## CuSeO3 (P-1)
rVV10+SOC results
remark: not the ground state
net moment: 0.20 μB per atom
measured: CuSeO3 (Pnma): saturation moment per atom 0.16 μB (powder, SQUID magnetometry in 1 T)

## LaPd2Au (No. 166)
DFT-r2SCAN results
volume: 21.3 Å³ per atom

## NaLi2BiI6 (No. 146)
WC results
volume: 35.1 Å³ per atom

## Ru2PtAl3 (No. 65)
PET-OMat-S (machine-learned potential) results
energy of formation: -0.86 eV per atom